DFT-PBEsol run on monoclinic In₄O₈Si in No. 12 finished: volume = 12.9 Å³/atom
PET-OMat-S (machine-learned potential) run on hexagonal Fe₄NbSc in No. 187, at 2.5 gigapascals finished: volume = 13.2 Å³/atom
DFT-PBE run on Co7P5Sb2 in Cmc21 finished: volume = 13.3 Å³/atom
MACE-MPA-0 (machine-learned potential) run on orthorhombic KO₆ScSn₂ in No. 38 finished: volume = 13.9 Å³/atom
DFT-PBEsol run on tetragonal lutetium nickel borocarbide in No. 139, -0.75% strain applied along the [110] axis finished: volume = 10.2 Å³/atom
DFT (LDA) run on CsCl-type nickel monoaluminide, under biaxial strain of -1.5% in the (111) plane finished: volume = 11.0 Å³/atom [measured: unstrained NiAl (Pm-3m): volume = 11.96 Å³/atom (diffraction)]
SevenNet-0 (machine-learned potential) run on monoclinic O₆Si₂Sn in No. 5 finished: volume = 15.0 Å³/atom
rev-vdW-DF2 run on orthorhombic Ge₃SSe₂ in No. 71 finished: volume = 22.2 Å³/atom
SCAN run on cubic antimony in No. 229 finished: volume = 26.2 Å³/atom [measured: Sb (R-3m): volume = 30.20 Å³/atom (diffraction)]
PBE+D3(BJ) run on CuSnO2 in P4/nmm finished: volume = 14.4 Å³/atom
PBEsol+D3(BJ) run on orthorhombic disilicon dinitride oxide in No. 36 finished: volume = 11.7 Å³/atom [measured: volume = 11.76 Å³/atom (diffraction)]
DFT-PBE run on orthorhombic MgO₈SnTa₂ in No. 38, under biaxial strain of +0.5% in the (010) plane finished: volume = 14.2 Å³/atom
DFT-PBE run on tetragonal Br₃Cl₃Cs₂Sn₂ in No. 115, +2.4% strain applied along the [100] axis finished: volume = 39.3 Å³/atom
DFT-PBEsol run on rhombohedral C₅Nb₄W in No. 166 finished: volume = 10.8 Å³/atom
MACE-MPA-0 (machine-learned potential) run on tetragonal BrO₂V in No. 123 finished: volume = 18.0 Å³/atom
DFT-PBE run on RuCuAl2 in P4/mmm, -3% biaxial strain in the (100) plane finished: volume = 13.1 Å³/atom
GFN1-xTB (tight binding) run on GaAl4As5 in R3m, +1.2% biaxial strain in the (0001) plane finished: volume = 22.5 Å³/atom
DFT-PBE run on tetragonal Al₂NiRu in No. 123 finished: volume = 12.9 Å³/atom
revPBE run on PbSrTi2O6 in P4/mmm finished: volume = 12.6 Å³/atom
SevenNet-l3i5 (machine-learned potential) run on orthorhombic Al₄As₃P in No. 38 finished: volume = 22.7 Å³/atom
DFT-PBEsol run on orthorhombic NbO₁₀Ta₃ in No. 38, under biaxial strain of -1.2% in the (001) plane finished: volume = 17.0 Å³/atom
DFT-PBE run on orthorhombic Si₂TiZr in No. 25, at 10 gigapascals finished: volume = 15.2 Å³/atom
DFT-PBEsol run on rhombohedral Cr₃Si₄V in No. 146 finished: volume = 12.1 Å³/atom
DFT-PBEsol run on Sr2ZrRuO6 in C2/m, -0.75% uniaxial strain along [100] finished: volume = 12.8 Å³/atom
DFT-PBE run on tetragonal Co₃Fe in No. 123, under biaxial strain of +2% in the (100) plane finished: volume = 11.5 Å³/atom
DFT (LDA) run on trigonal GaInN₂ in No. 156, P3m1 atomic arrangement with 12% mixed pairs finished: volume = 13.1 Å³/atom
DFT-PBEsol run on rhombohedral AlInO₃ in No. 155, +2.25% strain applied along the [11̄00] axis finished: volume = 10.7 Å³/atom
PBE+D3(BJ) run on hexagonal BrNbP in No. 187, under biaxial strain of -0.75% in the (0001) plane finished: volume = 19.1 Å³/atom
DFT-PBE run on willemite-II silicon nitride, under biaxial strain of +1.5% in the (111) plane finished: volume = 10.0 Å³/atom [measured: unstrained Si3N4 (P63/m): volume = 10.39 Å³/atom (150 K, diffraction)]
DFT-PBEsol run on tetragonal Al₂CoCu in No. 123 finished: volume = 12.0 Å³/atom
DFT (LDA) run on cubic cobalt in No. 225 finished: volume = 10.1 Å³/atom [measured: volume = 11.13 Å³/atom (291 K, diffraction)]
EAM (force field) run on hexagonal Co₃Cu in No. 187 finished: volume = 11.3 Å³/atom